Computed values

YBiO3 (R3c)
functional: r²SCAN
V/N: 15.8 Å³ per atom

Ba2SrAu3O6 (C2/m)
functional: GGA-PBEsol
V/N: 21.5 Å³ per atom

MnFe3Co2Si2 (P-4m2)
functional: PET-OMat-S (machine-learned potential)
V/N: 11.0 Å³ per atom

WPtAg (P4/nmm)
functional: r²SCAN
V/N: 16.0 Å³ per atom

L12 VCo3
functional: r²SCAN
V/N: 10.5 Å³ per atom
experiment: VCo3 (P6/mmm): volume 11.21 Å³/atom (diffraction)

Hf4TiZn5 (P4/mmm)
functional: PET-OMAD-S (machine-learned potential)
V/N: 16.9 Å³ per atom

MgNi2Al (P4/mmm)
functional: r²SCAN
V/N: 12.7 Å³ per atom

Ba3Si2As4 (C2/c)
functional: r²SCAN
V/N: 30.7 Å³ per atom
experiment: volume 30.00 Å³/atom (diffraction)

Y2VIrRh2 (C2/m)
functional: optPBE-vdW
V/N: 18.0 Å³ per atom

SrMg2Sb2O8 (P-3)
functional: HSE
V/N: 17.4 Å³ per atom

LiI (Fm-3m)
functional: r²SCAN+rVV10
V/N: 26.6 Å³ per atom
experiment: volume 27.00 Å³/atom (diffraction)

SrHfPt (P4/nmm)
functional: SevenNet-0 (machine-learned potential)
remark: doubtful: it relaxed to a cell whose proportions differ from the given one's by over 8%
V/N: 28.2 Å³ per atom